Q: What does WC give for a two-dimensional crystal of HfSSe (remark: doubtful)?
A: The ionisation energy is 5.54 eV.

Task: estimate the MACE-MPA-0 (machine-learned potential) result for a neutral Hg vacancy (VHg) in Cs$_2$PdHgI$_6$ in I4/mmm (40-atom simulation cell, with respect to the elemental phases).
Answer: E$_{form}$ 0.92 eV

Task: estimate the GGA-PBE result for the (010) face of Ti$_2$SiTe$_6$ in C2/m (7.3 Å thick).
Answer: mean distance to the closest neighbouring atom 2.582 angstrom, vertical distance between the film's topmost and bottommost nuclei 6.953 angstrom and shortest nearest-neighbor distance 2.536 angstrom

Q: What does rSCAN give for a neutral C vacancy (next to 6 Zr) in Zr3TiC4 in Pm-3m (32-atom cell, from the pure elements) (remark: doubtful: it includes the strain energy of another functional's geometry)?
A: The E$_{form}$ is 1.46 eV.

Q: What does GGA-PBEsol give for the (100) face of Co$_2$C in Pnnm (10.8 Å thick)?
A: The mean distance to the closest neighbouring atom is 1.873 angstrom, the vertical distance between the film's topmost and bottommost nuclei is 9.457 angstrom and the shortest nearest-neighbor distance is 1.845 angstrom.

Task: estimate the r2SCAN meta-GGA result for the (110) face of rock salt NaI (6.8 Å thick).
Answer: CBM depth below vacuum 2.02 eV
In the lab, NaI (Fm-3m) shows an electron affinity of 1.5 eV.

Q: What does GGA-PBE give for Ta2O5 in Cmmm?
A: The calculated bandgap is 2.16 eV.
In experiments on Ta2O5 (Amm2), the band gap is 4.0 eV (powder, diffuse reflectance).

Task: estimate the PBE+D3(BJ) result for a two-dimensional crystal of 3R-MoSe$_2$ (layer count 1).
Answer: energy of cleavage 0.55 J/m²

Task: estimate the GGA-PBE result for TiSiO$_4$ in P-6m2.
Answer: calculated widest gap in the density of states around E$_F$ 4.078 eV and calculated energy gap between occupied and unoccupied states 4.078 eV

Q: What does DFT-LDA give for the (010) face of Cd$_3$SeTe$_2$ in Imm2 (20.2 Å thick)?
A: The CBM depth below vacuum is 4.67 eV.

Q: What does GGA-PBEsol give for the (11-20) face of MgSiAs$_2$ in P3m1 (10.1 Å thick)?
A: The CBM depth below vacuum is 4.31 eV.

Task: estimate the r2SCAN meta-GGA result for Cd replacing Ga (CdGa) (site 2 of 2) in InGa$_2$Al$_3$Sb$_6$ in P3m1 (1 out of 6).
Answer: calculated widest gap in the density of states around E$_F$ 0.317 eV and calculated energy gap between occupied and unoccupied states 0.000 eV

Q: What does SevenNet-0 (machine-learned potential) give for Mn replacing Cr (MnCr) (site 1 of 3) in ZrCr$_3$Al$_2$C$_2$ in P3m1 (1 out of 12)?
A: The substitution energy E$_{sub}$ is -0.26 eV.

Q: What does HSE06@PBE give for a sheet of Ga2TeSe (remark: doubtful)?
A: The CBM depth below vacuum is 3.79 eV.

Q: What does DFT-LDA give for SrCa3Zn2W2O12 in P1 (remark: doubtful)?
A: The effective mass of electrons is 1.93 m₀.

Q: What does PBE+D3(BJ) give for a two-dimensional crystal of Mo₃ReS₅Te₃ in Cm (1L)?
A: The energy of cleavage is 0.63 J/m².

Task: estimate the GGA-PBE result for Na$_6$ZnSn$_2$ in C2/m.
Answer: mean atomic volume 28.8 Å³ per atom
Experimentally, Na6ZnSn2 (C2/m) has a volume of 28.26 Å³/atom (293 K, diffraction).

Task: estimate the GGA-PBE result for the (100) face of TaNbN in P4/nmm (4.7 Å thick).
Answer: electron work function 3.77 eV

Q: What does GGA-PBEsol give for a neutral Si vacancy in ZnSiO3 in C2/m (30-atom cell, from the pure elements) (remark: doubtful: it includes the strain energy of another functional's geometry)?
A: The E$_{form}$ is 13.54 eV.

Task: estimate the HSE03 result for the (111) face of cuprite (Cu$_2$O) (5.0 Å thick).
Answer: calculated smallest valence-to-conduction band gap at the same k-point 1.764 eV
When bulk Cu2O (Pn-3m) is measured, the band gap is 2.0 eV (0 K).

Task: estimate the PBE+D3(BJ) result for a sheet of rhombohedral Sb2Te3 in R-3m (2 layers).
Answer: energy of cleavage 0.48 J/m²

Task: estimate the PBEsol+SOC result for a sheet of Nb2W2S4TeSe3.
Answer: calculated bandgap 0.00 eV

Task: estimate the HSE06@PBE result for a two-dimensional crystal of Al$_2$TeSe in R3m (4-layer).
Answer: calculated smallest valence-to-conduction band gap at the same k-point 2.139 eV

Task: estimate the HSE06@PBE result for the (110) face of sphalerite-type CdSe (6.6 Å thick).
Answer: CBM depth below vacuum 4.02 eV
As measured, CdSe (hexagonal, P63mc) has an electron affinity of 4.95 eV.